First-principles data

Compound; Space group; System; Method; Remark; Result; observed
Al2B2N3As; Imm2, #44; -; r²SCAN+rVV10; -; conduction-band effective mass 0.50 m0; -
intermetallic Rh2CoAl3; P4/mmm, #123; -; MACE-MPA-0 (machine-learned potential); -; lowest zone-center optical phonon frequency (negative if imaginary) 108.9 cm⁻¹; -
intermetallic Ta5Mn4Ni; P4/mmm, #123; at 12 gigapascals; DFT (r2SCAN); -; dilatation ΔV/V -4.353 %; -
Mn2PdNiSb2; R3m; +2% biaxial strain in the (0001) plane; WC; -; "electronic DOS in a window of about ±0.2 eV centered on the Fermi energy 0.280 states/eV per atom; spin polarization ratio near the Fermi energy 74.72 %; maximum atom-resolved spin moment 3.719 μ_B"; -
HfNbCGe; P-3m1, #164; -; PET-OMAD-S (machine-learned potential); without LO-TO splitting; highest phonon wavenumber at q = 0 (without LO–TO splitting) 611 cm⁻¹; -
InAl3P3Sb; Pmm2, #25; -; DFT (PBEsol); -; V/N 23.6 Å³/atom; -
Ba2YNbO6; Fm-3m; -; HSE06@PBE; -; computed lowest direct band-gap energy E_dir 4.913 eV; band gap = 3.8 eV (powder, diffuse reflectance)
Pb3F4Br2; P-3m1; -; hybrid DFT (HSE06); -; V/N 24.3 Å³/atom; -